When Ca2(PF6)2ClF (#2) is calculated with PBEsol ΔSCF, the Stokes shift of Ce(III) luminescence is 0.19 eV.

We ran HSE06 on NaGe2N3 (#36) and found that its calculated direct band gap is 4.13 eV.

We ran the study of a defect (r2SCAN, against HSE06's band edges) on a H_i center in AgMg2InTe4 (#121) and found that its defect formation energy at mid-gap under the most favorable growth conditions is 1.71 eV and its defect formation energy of interstitial hydrogen in the +1 charge state for E_F at the top of the valence band is 0.71 eV.

Experimentally, Pt2Al (Pmma) has a formation enthalpy of -264 kJ/mol (quoted from the de Boer 1988 and Pretorius 1991 compilations). When Pt2Al (#225) is calculated with r2SCAN+rVV10, the formation enthalpy is -0.83 eV atom⁻¹.

When Ge, doped with 10^19.91 cm⁻³ Ga, grown at 760 °C with 10^−1 bar of hydrogen, annealed at 300 °C is calculated with HSE (25% exact exchange in Si, 33% in Ge) defect energies with mass action, the log₁₀ of the free-hole density n_h in cm⁻³ is 19.91 and the solute supersaturation Δμ is -0.440 eV.

When KTh2Si6 (#191) is calculated with PBE, the density ρ is 5.56 g/cm^3, the ΔE vs. competing phases is 95 meV atom⁻¹, the cohesive energy (E_coh) is 4.87 eV atom⁻¹ and the density of states at the Fermi level is 0.72 per eV per atom.

We ran VASP (PBEsol with hybrid band edges) on 4H-SiC:Al,Sn ([Al] = 10^17.55 cm⁻³, [Sn] = 10^16.2 cm⁻³, growth temperature 2200 °C, anion share 0.8) and found that its log₁₀ of the free-hole density n_h in cm⁻³ is 15.50, its base-10 logarithm of the compensating charge per cubic centimeter is 15.25 and its solute supersaturation Δμ is -0.663 eV.

Experimentally, Sm2Pd2Pb (P4/mbm) has a volume of 22.91 Å³/atom (diffraction). We ran r2SCAN on Sm2Pd2Pb (P4/mbm) and found that its mean atomic volume is 23.4 Å³ per atom.

We ran r2SCAN on TlZr2BI2 (P-3m1) and found that its net spin moment is 0.00 Bohr magnetons per atom.

When CsAlSiO4 (P31c) (gap: HSE06, wavelength: 589, thickness: 500) is calculated with r2SCAN, the calculated Kane energy E_P of the lowest direct interband transition is 0.00 eV.

We ran r2SCAN on PbLu3V4O16 (#122) and found that its formation enthalpy is -2.90 eV atom⁻¹.

We ran r2SCAN+rVV10 on Cd2As3Cl (#15) and found that its formation enthalpy is -0.45 eV atom⁻¹.

We ran r2SCAN on Nd2Ti2O7 (Fd-3m) and found that its bulk modulus B is 198 GPa.

Measurements on BiOBr (P4/nmm) find a band gap of 2.83 eV (powder, diffuse reflectance). When tetragonal BiOBr (P4/nmm) is calculated with HSE06, the calculated band gap E_g is 3.08 eV.

We ran r2SCAN+rVV10 on Tl2PdSe2 (#55) and found that its mean atomic volume is 25.4 Å³ per atom.

Experimentally, LiGaO2 (Pna21) has a volume of 10.75 Å³/atom (diffraction). We ran r2SCAN on lithium gallate (#227) and found that its mean atomic volume is 8.8 Å³ per atom.